RbVF4·2H2O (C2/c): theory against experiment

### Volume
| source | value | notes |
|---|---|---|
| r2SCAN+U | 11.74 Å³/atom | calculated |
| measured | 11.90 Å³/atom | diffraction |